Calculated properties

With DFT (PBEsol), we obtain for gallium on the mercury site (site 1 of 3) in HgS (P6$_3$mc) (16.7% Ga substitution) a lattice constant a of 4.158 Å, a lattice constant c of 20.07 Å, a mean distance from the doped site to its 4 nearest neighbours of 2.433 Å and a change in volume per atom of -1.901 %.
Calculations on the (100) facet of NaFeAs (P4/nmm) (9.8 Å thick) with DFT (PBE) (remark: doubtful) yield a density of states within about 0.2 eV of the Fermi level of 0.908 states/eV per atom.
With r2SCAN meta-GGA, we obtain for the (0001) facet of rh-In$_2$O$_3$ (4.9 Å thick) an ionization potential of 5.68 eV. In experiments on In2O3 (Ia-3), the ionisation energy is 8.15 eV.
Calculations on antimony on the molybdenum site (site 2 of 2) in Mo$_3$WS$_8$ (Imm2) (1 in every 6 substituted) with rVV10 (remark: doubtful) yield a net spin moment of the cell of 0.152 μB and a largest spin moment on one atom of 0.031 μB.
With MACE-MPA-0 (machine-learned potential), we obtain for In$_2$CuIrSn$_2$ (R$\bar{3}$m) a bulk modulus of 66 GPa.
With r2SCAN meta-GGA, we obtain for Bi substituting for Ti in Mn2TiSnO6 (R3) (1 in 4) a net spin moment of the cell of 1 μB and a largest spin moment on one atom of 4.146 μB.
Calculations on the (111) surface of Ni (Fm-3m) (12.2 Å film) with EAM (force field) yield a surface energy of 1.79 J/m². As measured, Ni (Fm-3m) has a mean surface energy of 2.385 J/m² (high temperature, printed temperature unit doubtful).
Calculations on a neutral tantalum vacancy in monoclinic LaTaO$_4$ (supercell size: 24 atoms, reference: pure elements) with DFT-LDA (remark: doubtful: it includes the strain energy of another functional's geometry) yield a formation energy of 14.40 eV.
Calculations on a neutral Si vacancy in GeSiO4 (P21/c) (36-atom cell) with DFT (PBEsol) (remark: doubtful: the moment doesn't fit the electron count, so bands are partly filled on this k-mesh) yield a net spin moment of the cell of 3.481 μB and a largest spin moment on one atom of 0.399 μB.
With DFT-LDA, we obtain for wurtzite ZnSe a calculated band gap of 1.26 eV. As measured, ZnSe (P63mc) has a band gap of 2.8 eV (wurtzite).
Calculations on Mg$_2$SiSe$_6$S (R3) with PBE+D3(BJ) yield a formation energy of -0.53 eV per atom.
Calculations on the (100) surface of NaBiS2 (Fdd2) (10.2 Å film) with WC yield a calculated band gap of 1.02 eV. As measured, NaBiS2 (alloy, Fm-3m) has a band gap of 1.4 eV (nanostructure, optical absorption).
Calculations on the (10-10) surface of hexagonal diamond Si (P63/mmc) (16.7 Å film, hydrogen-capped) with DFT (PBEsol) yield an ionization potential of 4.43 eV.
Calculations on CoAg (P$\bar{6}$m2) with SCAN yield a density of states within about 0.4 eV of the Fermi level of 0.544 states/eV per atom, a spin polarisation near the Fermi level of -51.75 % and a largest spin moment on one atom of 1.926 μB.
Calculations on La substituting for Th (8-fold site) in Th5Bi3 (P63/mcm) (1 in 20) with MACE-MPA-0 (machine-learned potential) yield a substitution energy of -0.31 eV.
Calculations on the (101) surface of Ta2Co (I4/mcm) (7.6 Å film) with DFT (PBEsol) yield a mean distance to the nearest neighbour of 2.466 Å, a distance between the film's outermost nuclei of 6.085 Å and a shortest distance between two atoms of 2.384 Å.